Task: estimate the r²SCAN+rVV10 result for monoclinic AgRh2Ba6 [C2/m, #12].
Answer: atomic volume 43.6 Å³ per atom

Task: estimate the r2SCAN result for orthorhombic AgHo2O4 [Cmce, #64].
Answer: atomic volume 13.4 Å³ per atom

Task: estimate the r²SCAN+U result for Cr8O21 [P1].
Answer: atomic volume 14.0 Å³ per atom

Task: estimate the r²SCAN+rVV10 result for RuAsP [P2/m].
Answer: atomic volume 15.6 Å³ per atom

Task: estimate the r2SCAN result for VRh [Cmmm].
Answer: atomic volume 13.5 Å³ per atom
When VRh (P4/mmm) is measured, the volume is 13.58 Å³/atom (diffraction).

Q: What does r²SCAN+rVV10 give for tetragonal AgY5Te4 [I4/m, #87]?
A: The atomic volume is 28.5 Å³ per atom.

Task: estimate the r2SCAN result for orthorhombic CoTc2 [Cmcm, #63].
Answer: atomic volume 13.1 Å³ per atom

Task: estimate the r2SCAN result for orthorhombic BiLa3Te2 [Cmmm, #65].
Answer: atomic volume 35.1 Å³ per atom

Task: estimate the HSE06 result for orthorhombic Ga2GeO4F2 [Pnma, #62].
Answer: atomic volume 11.0 Å³ per atom

Task: estimate the r²SCAN+rVV10 result for tetragonal WTaN [P4/nmm, #129].
Answer: atomic volume 12.3 Å³ per atom

Task: estimate the HSE06 result for Li2Zn3Ti6O16 [P21].
Answer: atomic volume 10.8 Å³ per atom

Task: estimate the r²SCAN+U result for triclinic V2Si4O11 [P-1, #2].
Answer: atomic volume 11.5 Å³ per atom